First-principles data

Pb$_5$S$_2$I$_6$ [C2/m, monoclinic] / r²SCAN / lattice constant a 14.744 angstrom / unit-cell parameter b 4.488 angstrom / lattice parameter c 14.881 angstrom / lattice angle β 98.48 degrees [lab value: a = 14.338, b = 4.437, c = 14.552 Å (single crystal, single-crystal X-ray diffraction, on the paper's own axes)]